At the r2SCAN meta-GGA level, GaOF [Pnma] shows an electron effective mass m* of 0.37 m_e.
At the r2SCAN+rVV10 level, a (101̄0) slab of Pt₅Ge [P3̄m1, No. 164] shows an E_surf of 1.94 J/m^2.
According to a hybrid's calculation of manganese's light (HSE06 ΔSCF on r2SCAN+U's structure, scaled to measurement), Hf₃Ca₈GeO₁₆ [P2₁/m, No. 11] (ion: Mn2+) has a Mn²⁺ photoluminescence (PL) energy of 1.79 eV.
According to r2SCAN+rVV10, Cs3CaSn2Br9 [Pnma] has a formation energy per atom of -1.66 eV per atom.
According to r2SCAN meta-GGA, SrCa₆Zn₈OsC₁₆O₄₈ [R3̄, No. 148] has a formation energy per atom of -1.88 eV per atom.
At the DFT (PBEsol) level, NbTi₄InO₄Te₂ [P4/mmm, No. 123] shows a total magnetic moment per atom of 0.00 μ_B/atom.
According to r2SCAN meta-GGA, a (010) slab of Ti₁₂Zn₅LiO₃₀ [Amm2, No. 38] (slab: large) has a F adsorption energy (r2SCAN) of 1.40 eV.
According to r2SCAN meta-GGA, Zr₂Y₂NaKO₈ [P4̄2₁m, No. 113] has an area-averaged γ of the equilibrium crystal shape (ECS) of 0.60 J/m^2, a dominant facet family's share of the equilibrium crystal shape (ECS) area of 62 %, a flatness of the Wulff polyhedron of 3.51, an elongation of the equilibrium crystal habit of 1, a sphericity of the equilibrium crystal shape of 0.71 and a formation energy of a 5 nm nanoparticle of -3.233 eV per atom.